Computed values

- FeNiB in Amm2: MACE-MPA-0 (machine-learned potential) bulk modulus B$_{0}$ 225 GPa
- LuScTa$_{2}$O$_{8}$ in C2: MACE-MPA-0 (machine-learned potential) bulk modulus B$_{0}$ 162 GPa
- SiFe$_{2}$Al in Fm$\bar{3}$m: PBEsol bulk modulus B$_{0}$ 235 GPa
- KBiHf$_{2}$O$_{6}$ in Amm2: MACE-MPA-0 (machine-learned potential) bulk modulus B$_{0}$ 135 GPa
- CSi$_{5}$ in P3m1: GFN1-xTB (tight binding) bulk modulus B$_{0}$ 92 GPa
- L12 TiAl$_{3}$: PBEsol bulk modulus B$_{0}$ 113 GPa [measured: TiAl3 (I4/mmm): bulk modulus = 97 GPa (ultrasonic pulse echo)]
- PtCu3 in Pm-3m: PBE bulk modulus B$_{0}$ 169 GPa
- Sn$_{7}$S$_{2}$Se$_{5}$ in R$\bar{3}$m: MACE-MPA-0 (machine-learned potential) bulk modulus B$_{0}$ 50 GPa
- NbRuCuAl in Pmmm: MACE-MPA-0 (machine-learned potential) (remark: doubtful: it relaxed to a cell whose proportions differ from the given one's by over 8%) bulk modulus B$_{0}$ 184 GPa
- CeY in R-3m: PET-OMat-S (machine-learned potential) bulk modulus B$_{0}$ 33 GPa
- α-Mg$_{3}$Bi$_{2}$ in P$\bar{3}$m1: PBEsol bulk modulus B$_{0}$ 40 GPa [measured: bulk modulus = 37 GPa (trigonal CaAl2Si2-type, 300 K, equation of state fit to powder XRD)]
- B2 CoAl in Pm$\bar{3}$m: PBEsol bulk modulus B$_{0}$ 196 GPa [measured: bulk modulus = 162 GPa]
- MoCoSi in F$\bar{4}$3m: PBE bulk modulus B$_{0}$ 206 GPa
- NiAgIn2 in C2/m: PET-OMat-S (machine-learned potential) bulk modulus B$_{0}$ 76 GPa
- Cs$_{2}$Pb$_{2}$Br$_{3}$I$_{3}$ in Pmmm: PET-OMat-S (machine-learned potential) bulk modulus B$_{0}$ 17 GPa
- MnFe$_{2}$ in P$\bar{3}$m1: MACE-MPA-0 (machine-learned potential) bulk modulus B$_{0}$ 114 GPa
- TaAgCo2 in P4/mmm: PBEsol bulk modulus B$_{0}$ 232 GPa
- CoCuAl in I4mm: PBEsol bulk modulus B$_{0}$ 174 GPa
- BaCl$_{2}$ in P$\bar{3}$m1: PBE+D3(BJ) bulk modulus B$_{0}$ 15 GPa [measured: BaCl2 (Pnma): bulk modulus = 47.2 GPa]
- chalcopyrite CuInTe$_{2}$: PBEsol bulk modulus B$_{0}$ 50 GPa [measured: bulk modulus = 45 GPa (at room temperature)]
- Mg$_{2}$Zn$_{3}$O$_{5}$ in Cm: SevenNet-l3i5 (machine-learned potential) bulk modulus B$_{0}$ 124 GPa
- InGa4Sb5 in Imm2: SevenNet-l3i5 (machine-learned potential) bulk modulus B$_{0}$ 27 GPa
- Ni$_{3}$SeO$_{6}$ in R3: PBEsol (remark: not the ground state) bulk modulus B$_{0}$ 194 GPa
- V2CSi in R-3m: PET-MAD-S 1.6 (machine-learned potential) bulk modulus B$_{0}$ 177 GPa